Simulation summary

MnCoSi in Pnma by DFT-PBEsol => unit-cell edge length a 5.611 Å, unit-cell edge length b 3.603 Å, c lattice constant 6.783 Å, mass per unit volume 6.876 g/cc, mean nearest-neighbour distance 2.310 Å, smallest interatomic separation 2.231 Å; vs experiment: a = 5.863, b = 3.689, c = 6.859 Å (polycrystal, 295 K, X-ray diffraction, on the paper's own axes)
ordered Al₀.₅Ga₀.₅P₀.₅As₀.₅ in Fmm2, Ni_Al center (site 1 of 3), 25% Ni-doped by DFT-PBEsol => unit-cell edge length a 7.855 Å, unit-cell edge length b 7.741 Å, c lattice constant 21.94 Å, ⟨d_NN⟩ (dopant site, 4-fold coordination) 2.244 Å, atomic volume change ΔΩ/Ω_0 -3.039 %
tetragonal BaSnF₄ by PBE+D3(BJ) => unit-cell edge length a 4.399 Å, c lattice constant 10.79 Å, mass per unit volume 5.281 g/cc, mean nearest-neighbour distance 2.344 Å, mean interlayer distance 10.79 Å; vs experiment: a = 4.344, c = 11.232 Å (tetragonal, powder, precipitated and leached in water, crystallites about 14 by 46 nm, X-ray diffraction), density 5.15 g/cm³ (tetragonal, X-ray density)
Au₃AgIn in P3m1, Sn_In center, 1 of 6 replaced by DFT-PBE => unit-cell edge length a 4.614 Å, c lattice constant 5.711 Å, ⟨d_NN⟩ (dopant site, 11-fold coordination) 3.108 Å, atomic volume change ΔΩ/Ω_0 0.006 %
Sc2TiSiO7 in Cm by DFT (LDA) => unit-cell edge length a 6.345 Å, unit-cell edge length b 8.552 Å, c lattice constant 4.904 Å, mass per unit volume 3.540 g/cc, mean nearest-neighbour distance 1.763 Å, conventional unit cell angle β 101.6 degrees
Zr2W2C3 in R3m by DFT-r2SCAN => unit-cell edge length a 3.164 Å, c lattice constant 30.72 Å
W2Mo2S3Se5 in P3m1, V substituting for Mo (site 1 of 2), 1 in 6 by PBE+D3(BJ) => unit-cell edge length a 3.233 Å, c lattice constant 24.83 Å, ⟨d_NN⟩ (dopant site, 6-fold coordination) 2.415 Å, atomic volume change ΔΩ/Ω_0 -0.562 %
NbWS4, sheet by DFT-PBEsol => unit-cell edge length a 3.232 Å, unit-cell edge length b 5.608 Å, mean nearest-neighbour distance 2.411 Å, vertical distance between the top and bottom atoms 3.132 Å, avg. distance from Nb to its 6 NNs 2.446 Å